formula & space group & theory & result & experiment \\
\hline
pyrochlore lanthanum cerate & - & DFT (r2SCAN) & atomic volume 15.9 Å³ per atom & - \\
In$_4$Ir$_4$Sc & R$\bar{3}$m & DFT (r2SCAN) & enthalpy of formation -0.44 eV atom⁻¹ & - \\
(111) face of diamond strained by −1.5% with two-thirds of its sites occupied by hydrogen and one-third by bromine & - & hybrid DFT (HSE06) & ionization energy 5.58 eV & - \\
magnesium metavanadate & C2/m & PBE0 & atomic volume 13.2 Å³ per atom & volume = 11.28 Å³/atom (diffraction) \\